DFT results

[PET-MAD-S 1.6 (machine-learned potential)] Y3CdAl3Ge2 in P-62m (remark: without LO-TO splitting): highest Γ-point phonon frequency = 262 1/cm
[MACE-MPA-0 (machine-learned potential)] K3Ta2BiO9 in P-3m1 (remark: without LO-TO splitting): highest Γ-point phonon frequency = 813 1/cm
[SevenNet-l3i5 (machine-learned potential)] YNiZn₄ in R3m, in the unit cell of YPdZn₄ (remark: without LO-TO splitting): highest Γ-point phonon frequency = 233 1/cm
[r²SCAN] CsInSe2 in I-4m2, on the lattice of CsInTe2 (remark: without LO-TO splitting): highest Γ-point phonon frequency = 186 1/cm
[PET-OMAD-S+D3(BJ) (machine-learned potential)] B8 barium oxide, (101̄0) biaxial strain, ε = -2% (remark: without LO-TO splitting): highest Γ-point phonon frequency = 440 1/cm; vs experimental value: unstrained BaO (Fm-3m): highest zone-centre phonon 146 cm⁻¹ (infrared TO mode)
[SOGGA] InGa3P2Sb2 in R3m (remark: without LO-TO splitting): highest Γ-point phonon frequency = 355 1/cm
[GGA-PBEsol] CaRuO₄F in C2/m (remark: without LO-TO splitting): highest Γ-point phonon frequency = 924 1/cm
[GGA-PBEsol] Al₃NSb₂ in I4̄m2 (remark: without LO-TO splitting): highest Γ-point phonon frequency = 393 1/cm